Computed values

DFT-r2SCAN run on Re3B (space group Pnma) finished: magnetic moment = 0.00 μB/atom
r2SCAN+U run on CsKV2Cl6 (space group P-6m2) finished: magnetic moment = 0.00 μB/atom
r2SCAN+U run on FeSiF6 (space group C2) finished: magnetic moment = 0.00 μB/atom
r2SCAN+U+rVV10 run on CrCl3 (chromium trichloride) (space group P63/mcm) finished: magnetic moment = 0.00 μB/atom [lab value: CrCl3 (rhombohedral low-temperature phase, R-3): saturation moment per atom 0.75 μB (in a saturating field, 2 K, magnetization)]
DFT-r2SCAN run on Ba3Sb (space group I4/mmm) finished: magnetic moment = 0.09 μB/atom
DFT-r2SCAN run on ZnBe2Pd2S5 (space group I-4m2) finished: magnetic moment = 0.00 μB/atom
r2SCANh run on Li2BeCl4 (space group P-42m) finished: magnetic moment = 0.00 μB/atom
r2SCAN+D4 run on BiScS2I2 (space group P21/m) finished: magnetic moment = 0.00 μB/atom
DFT-r2SCAN run on NpV2PoO8 (space group Imm2) finished: magnetic moment = 0.42 μB/atom
r2SCAN+rVV10 run on KCuHfSe3 (space group Cmcm) finished: magnetic moment = 0.00 μB/atom
r2SCAN+rVV10 run on RbK4Cl5 (space group Pmmn) finished: magnetic moment = 0.00 μB/atom
DFT-r2SCAN run on ZrIr2Sn2Sb (space group P3m1) finished: magnetic moment = 0.00 μB/atom